When CsCaClBr2 [#63] is calculated with DFT (LDA), the harmonic mean of the directional hole effective masses is 0.946 m0.
We ran hybrid DFT (HSE06) on tricalcium divanadate [#5] (same cell size and shape as Sr3V2O8) and found that its theoretical bandgap is 5.09 eV. Experiment gives unstrained Ca3V2O8 (R3c) a band gap of 3.55 eV (powder, UV-vis diffuse reflectance).
When CsAlSe2O8 [#164] (under 8 GPa pressure) is calculated with HSE06+BSE, the binding energy of the lowest Q = 0 exciton is 1.808 eV, the reflectance (589 nm) is 6.917 % and the RI at 589 nm is 1.714.
We ran PBEsol+DMFT on CaNbB4 [#191] and found that its largest screened d-shell local moment in the paramagnetic phase is 0.088 μB, its largest instantaneous d-shell moment m_inst is 1.670 μB and its effective mass enhancement is 1.028.
When Ca2CoPdZn [#44] is calculated with vdW-DF2, the density of electronic states g(E) within roughly 0.2 eV on either side of the Fermi level is 0.611 states/eV per atom, the spin polarization ratio near the Fermi energy is -14.25 % and the largest atomic spin magnetic moment is 0.189 μB.
We ran rMS-RPBEl on HfAg [P4/nmm] and found that its mean atomic volume is 19.2 Å³/atom.
When RuAgF6 [#163] is calculated with DFT (r2SCAN) (remark: doubtful), the harmonic mean of the directional hole effective masses is 2.177 m0.
We ran DFT-PBEsol on CsAu2Br3 [#63] and found that its ΔH_f is -0.66 eV/atom.
When Hf3C2Sb [#194] (+1.5% equibiaxial strain in (0001)) is calculated with hybrid DFT (HSE06), the theoretical bandgap is 0.00 eV.
When CeIrCoSi2 [I-4m2] is calculated with DFT-PBEsol, the mean atomic volume is 15.6 Å³/atom.
When Ce2CoRuSi2 [#115] is calculated with mBEEF (remark: doubtful: it includes the strain energy of another functional's geometry), the ΔH_f is -0.71 eV/atom.
We ran hybrid DFT (HSE06) on Pd2CuGa [P4/mmm] and found that its elastic tensor component C13 is 138.7 GPa, its elastic tensor component C33 is 192.6 GPa, its elastic tensor component C44 is 81.41 GPa, its ν_H is 0.333, its v_L (polycrystal) is 4.797 km/s and its S-wave velocity of the polycrystalline material is 2.402 km/s.